Computed values

According to r2SCAN, a neutral Se vacancy defect in Sc6AsSe5 in C2/m, #12 (selenium-rich environment) has an E_form of 4.2 eV. According to r2SCAN, fluorite-type CoSi2 in Fm-3m has a net spin moment of 0.0 μB per atom. According to DD-r²SCANH with spin-orbit coupling, scheelite-type barium tungstate in I41/a, #88 has a DD-r²SCANH E_g(min. direct) − E_g(fundamental) of 0.06 eV. According to r²SCAN+U, Li3MnCr2O6 in P-1 has a maximum magnetic moment on an individual atom of 3.32 μB, a magnetization of 0.00 T and a lowest energy among non-FM spin configurations, referenced to FM of -45 meV per magnetic atom. According to r2SCAN, ordered Hf0.5Ti1.5N in Amm2, #38 has a crystal density of 7.42 g/cm^3, an energy relative to competing phases of 29 meV per atom, an atomization energy per atom of 6.41 eV atom⁻¹ and a total density of states (TDOS) at E_F of 0.45 per eV per atom. At the r2SCAN level, WMn2B4 in Immm, #71 shows a crystal density of 9.37 g/cm^3, an energy relative to competing phases of 37 meV per atom, an atomization energy per atom of 5.99 eV atom⁻¹ and a total density of states (TDOS) at E_F of 0.29 per eV per atom. At the r2SCAN level, chromium dissolved at low concentration in dicobalt nitride (Co2N) in Pnnm, #58 shows a solution energy of Cr on the Co site of -0.76 eV, an enthalpy of solution of Cr substituting for Co at the solubility limit of 0.96 eV and a ΔV per Cr-for-Co substitution of 2.3 Å^3. According to r2SCAN, vanadium tetraphosphide (VP4) in C2/c, #15 has a B_0 of 83 GPa. According to r2SCAN, Ir6Al19 in C2/m, #12 has a crystal density of 6.99 g/cm^3, an energy relative to competing phases of 35 meV per atom, an atomization energy per atom of 5.12 eV atom⁻¹ and a total density of states (TDOS) at E_F of 0.20 per eV per atom. At the r2SCAN level, Ca3LaPd4 in Amm2, #38 shows a modulus of elasticity in shear of 23 GPa and a Young's modulus of 62 GPa. At the r²SCAN+DMFT at 600 K with a fixed double counting, paramagnetic level, hcp iron (double counting: fixed, kelvin: 600) shows a paramagnetic DMFT band gap of 0.0 eV. Experiment gives Fe (Im-3m) a band gap of 0 eV (a metal, no gap). According to PBEsol, a η2-CuAl(20-1) slab has a specific surface energy of 1.6 J m-2.